Calculated properties

Q: What does r2SCAN meta-GGA give for Ag$_{2}$PdY$_{3}$ (P4/mmm, No. 123)?
A: The formation energy from the elements is -0.5 eV/atom.

Q: What does GAM give for Ru$_{3}$Ge (Fm$\bar{3}$m, No. 225)?
A: The magnetization M is 0.7 μB/atom.

Q: What does r2SCAN meta-GGA give for SnV$_{4}$C$_{2}$Se (P$\bar{6}$m2, No. 187)?
A: The formation energy from the elements is -0.5 eV/atom.

Task: estimate the rigid-ion Morse (force field) result for Zr$_{3}$Sr$_{2}$O$_{8}$ (C2/m, No. 12).
Answer: G$_{VRH}$ 39.69 GPa, Young's modulus E in the Hill approximation 105.1 GPa, Poisson's ratio ν$_{H}$ in the Hill approximation 0.324, longitudinal acoustic velocity (polycrystalline average) 5.733 km/s, isotropic aggregate V$_{S}$ 2.927 km/s and θ$_{D}$ from the mean sound velocity 388.2 K

Q: What does HSE06 hybrid DFT give for Mn5Fe2Pd7 (P4/mmm) (remark: not the ground state; doubtful: the cell isn't fully relaxed)?
A: The N(E) within ~0.4 eV of E$_{F}$ is 0.380 states/eV per atom, the spin polarization around the Fermi energy is -38.89 % and the maximum spin magnetic moment on a single atom is 4.474 μB.

Task: estimate the vdW-DF2 result for Co$_{2}$Ir$_{2}$Ru (P$\bar{3}$m1, No. 164) (spins parallel).
Answer: magnetization M 0.7 μB/atom

Task: estimate the r2SCAN meta-GGA result for WTi3O8 (Immm) (+2.4% biaxial strain in the (001) plane, other dimensions held).
Answer: mean nearest-neighbor separation 1.989 Å, shortest center-to-vertex distance in the W coordination polyhedron 2.007 Å and longest W bond length in the first coordination shell 2.008 Å

Q: What does GGA-PBEsol give for Zn$_{3}$Hg$_{3}$S$_{4}$Se$_{2}$ (P3m1, No. 156) (+0.75% uniaxial strain along [11-20])?
A: The computed band-gap energy is 0.0 eV.

Task: estimate the HSE12s result for Li2TeI6 (R-3).
Answer: conduction-band effective mass 1.29 m_e

Q: What does HSE06 hybrid DFT give for LaIrFeB2 (I-4m2)?
A: The N(E) within ~0.2 eV of E$_{F}$ is 0.195 states/eV per atom.

Task: estimate the WC result for ZnY2Pd3 (P4/mmm) (+1% biaxial strain in the (001) plane) (remark: doubtful: the k-mesh, or the interpolation on it, may be too coarse).
Answer: N(E) within ~0.2 eV of E$_{F}$ 0.504 states/eV per atom

Q: What does SG4 give for Ni$_{8}$MoV (Pmmm, No. 47)?
A: The V/N is 11 Å³ per atom.

Q: What does GGA-PBEsol give for Ni$_{2}$ZrSi$_{2}$ (I4/mmm, No. 139) (+2% biaxial strain in the (100) plane)?
A: The N(E) within ~0.2 eV of E$_{F}$ is 0.634 states/eV per atom, the strain energy per atom is 9.893 meV per atom and the average of the two in-plane principal stresses (tension taken as positive) is 5.729 GPa.

Task: estimate the HISS+SOC result for tantalum phosphide (I4$_{1}$md, No. 109) (+1.6% uniaxial strain along [110]).
Answer: strain energy per atom 5.313 meV per atom and uniaxial tensile stress (negative in compression) 6.816 GPa

Q: What does SevenNet-0 (machine-learned potential) give for WCaO$_{3}$ (Imma, No. 74)?
A: The V/N is 13 Å³ per atom.

Q: What does SevenNet-l3i5 (machine-learned potential) give for Ba2AsBr (R-3m)?
A: The bulk modulus B$_{0}$ is 18 GPa.

Task: estimate the HSE06 hybrid DFT result for Ni$_{7}$Fe$_{3}$ (C2/m, No. 12) (+4.5% biaxial strain in the (001) plane).
Answer: magnetization M 1.6 μB/atom
When unstrained Fe0.3Ni0.7 (alloy, Fm-3m) is measured, the saturation moment per atom is 1.26 μB (magnetisation).

Q: What does HSE06 hybrid DFT give for Ti3WSe3Te5 (P3m1)?
A: The N(E) within ~0.4 eV of E$_{F}$ is 0.150 states/eV per atom.

Q: What does rVV10 give for C$_{20}$H$_{20}$F$_{6}$O$_{4}$PS$_{12}$ (P$\bar{1}$, No. 2) (at 1.5 GPa)?
A: The lowest zone-center optical phonon frequency (negative if imaginary) is 39.13 1/cm.

Q: What does MACE-MPA-0 (machine-learned potential) give for Cu$_{5}$Ni$_{2}$Co (C2/m, No. 12)?
A: The lowest zone-center optical phonon frequency (negative if imaginary) is 114.5 1/cm.

Q: What does GGA-PBEsol give for RuSrTeO$_{6}$ (P312, No. 149)?
A: The lowest zone-center optical phonon frequency (negative if imaginary) is 125.9 1/cm.

Q: What does HSE06+D3(BJ) give for alpha-mercury sulfide?
A: The computed direct band gap is 2.152 eV.
Measurements on it find a band gap of 2.1 eV (red HgS).

Q: What does HSE06+BSE give for C$_{2}$H$_{7}$N$_{3}$O$_{2}$ (P$\bar{1}$, No. 2) (at 1 GPa)?
A: The binding energy E$_{bind}$ of the lowest momentum-direct exciton is 3.106 eV.

Task: estimate the evGW0@r2SCAN result for zirconium germanate (I$\bar{4}$m2, No. 119).
Answer: computed band-gap energy 5.6 eV